Calculated properties

According to r2SCAN meta-GGA, Sr2TiO3F2 (P4/nmm) has a formation energy from the elements of -3.70 eV atom⁻¹. At the OFR2 level, TiPdGe (P-6m2) shows a formation energy from the elements of -0.64 eV atom⁻¹. According to r2SCAN meta-GGA, In2B4PSb5 (Cm) has a formation energy from the elements of 0.29 eV atom⁻¹. According to WC, V4Pd4AgAu3 (C2) (remark: doubtful: it includes the strain energy of another functional's geometry) has a formation energy from the elements of -0.12 eV atom⁻¹. At the r2SCAN meta-GGA level, Y2Mn2Ga2Si (C2/m) shows a formation energy from the elements of -0.26 eV atom⁻¹. According to MS-PBEl, Ni4Al (I4/m) has a formation energy from the elements of -0.31 eV atom⁻¹. At the HSE06 hybrid DFT level, γ′-Ni3Al (Pm-3m) shows a formation energy from the elements of -0.47 eV atom⁻¹. Experiment gives it a formation enthalpy of -160 kJ/mol (give or take 0.017, at room temperature, by solution calorimetry). According to vdW-DF3-opt1, Hf2WS5Te (P3m1) has a formation energy from the elements of -1.16 eV atom⁻¹. According to r²SCAN-L, SrMg2Nb2O8 (R3m) has a formation energy from the elements of -2.72 eV atom⁻¹. At the rev-vdW-DF2 level, Sc2CuInO5 (P3m1) shows a formation energy from the elements of -2.40 eV atom⁻¹. According to optB88-vdW, TaNbN (P4/nmm) (remark: doubtful: it includes the strain energy of another functional's geometry) has a formation energy from the elements of -0.98 eV atom⁻¹. At the DFT-LDA level, FeGa5 (I4/mcm) (remark: doubtful: it includes the strain energy of another functional's geometry) shows a formation energy from the elements of -0.13 eV atom⁻¹. At the TPSS level, Cu5SnSi (P4/mmm) (remark: doubtful: it includes the strain energy of another functional's geometry) shows a formation energy from the elements of 0.02 eV atom⁻¹. At the DFT (PBEsol) level, MnPdNiGa (I-4m2) shows a formation energy from the elements of -0.34 eV atom⁻¹. According to r2SCAN meta-GGA, SrLuCuS2Se (Cmcm) has a formation energy from the elements of -1.86 eV atom⁻¹. At the DFT-LDA level, WCr2PtP (P4/mmm) (remark: doubtful: it includes the strain energy of another functional's geometry) shows a formation energy from the elements of 0.73 eV atom⁻¹. According to RPA@r²SCAN, ScTaRuIn (P4mm) has a formation energy from the elements of -0.32 eV atom⁻¹. At the TM level, TaS2 (R-3m) (remark: doubtful: it includes the strain energy of another functional's geometry) shows a formation energy from the elements of -1.12 eV atom⁻¹. Experiment gives TaS2 (P63/mmc) a formation enthalpy of -354 kJ/mol (powder, Kubaschewski's thermochemical tables). At the PET-OMat-S (machine-learned potential) level, CoPd2IrGe8 (C2) shows a formation energy from the elements of -0.19 eV atom⁻¹. At the r2SCAN meta-GGA level, Nb3WAl2C2 (P3m1) shows a formation energy from the elements of -0.48 eV atom⁻¹. According to rev-vdW-DF2, WReS4 (P-3m1) has a formation energy from the elements of -0.68 eV atom⁻¹. At the PET-OMat-S+D3(BJ) (machine-learned potential) level, kesterite CZTSe shows a formation energy from the elements of -0.34 eV atom⁻¹. Experiment gives it a formation enthalpy of -392 kJ/mol (calorimetry of direct synthesis from the elements). At the BLYP level, TaZn (P4/nmm) shows a formation energy from the elements of 0.13 eV atom⁻¹. According to DFT (PBEsol), Sc2In2Sb3F3 (C2) (remark: doubtful: it relaxed to a cell whose proportions differ from the given one's by over 8%) has a formation energy from the elements of -1.53 eV atom⁻¹. At the WC level, Pd6TlSb (P4/mmm) (remark: doubtful: it includes the strain energy of another functional's geometry) shows a formation energy from the elements of -0.30 eV atom⁻¹. According to PET-OMat-S (machine-learned potential), Au3Ag4 (Immm) has a formation energy from the elements of -0.07 eV atom⁻¹. According to HSE06 hybrid DFT, Pb2CdSnSe4 (R-3m) has a formation energy from the elements of -0.55 eV atom⁻¹. At the SevenNet-0 (machine-learned potential) level, Pb2GeS3 (Amm2) shows a formation energy from the elements of -0.40 eV atom⁻¹. According to DFT-LDA, C4H6Se (C2/c) has a formation energy from the elements of 0.07 eV atom⁻¹. According to rev-vdW-DF2, Sn2ZnO3 (P21/m) has a formation energy from the elements of -1.34 eV atom⁻¹. According to PET-OMat-S (machine-learned potential), CaYPd2As2 (P-3m1) has a formation energy from the elements of -1.08 eV atom⁻¹. According to HSE06 hybrid DFT, V7Cu (I4/mmm) has a formation energy from the elements of 0.06 eV atom⁻¹.